Within GGA-PBE, TaWCo6 [P-6m2, No. 187] (+1% biaxial strain in the (10-10) plane) is found to have a magnetic moment of 0.26 μB per atom.

Within HSE06@PBE, ordered Ge1.5Si1.5N4 [P-6, No. 174] is found to have a calculated smallest direct gap of 4.747 eV.

Ca2Mg4SbBi3 [P3m1, No. 156] was studied in DFT-LDA (remark: doubtful: it includes the strain energy of another functional's geometry), where its formation energy equals -0.64 eV per atom.

Within MACE-MPA-0 (machine-learned potential), W4CoP [P4/mcc, No. 124] is found to have an elastic constant C44 of 119.0 GPa, a Poisson's ratio (Hill average) of 0.328, a longitudinal speed of sound in a polycrystal of 5.011 km/s, a transverse speed of sound in a polycrystal of 2.533 km/s and an elastic Debye temperature of 353.1 K.

Ga2O3 [R3m, No. 160] was studied in SevenNet-l3i5+D3(BJ) (machine-learned potential) (remark: without LO-TO splitting), where its highest zone-center phonon equals 685 cm⁻¹. As measured, Ga2O3 (beta, monoclinic, C2/m) has a highest zone-centre phonon of 767.3 cm⁻¹ (293 K, polarized micro-Raman).

Within PET-MAD-S 1.6 (machine-learned potential), In2CTe [R3m, No. 160] (-2% biaxial strain in the (0001) plane) is found to have a volume of 24.1 Å³ per atom.

Pb2GeSiO8 [Cmm2, No. 35] (+1.5% biaxial strain in the (010) plane) was studied in PET-MAD-S 1.6 (machine-learned potential), where its volume equals 11.4 Å³ per atom.

SiC [Pmma, No. 51] was studied in GGA-PBE, where its density equals 3.059 g/cm³, its mean distance to the nearest neighbour equals 1.761 Å, its lattice constant a equals 2.574 Å, its lattice constant b equals 3.407 Å, its lattice constant c equals 4.965 Å and its mean distance from the C site to its 4 nearest neighbours equals 1.761 Å. Experimentally, SiC (2H wurtzite, P63mc) has a density of 3.2 g/cm³ (single crystal, X-ray density, X-ray diffraction).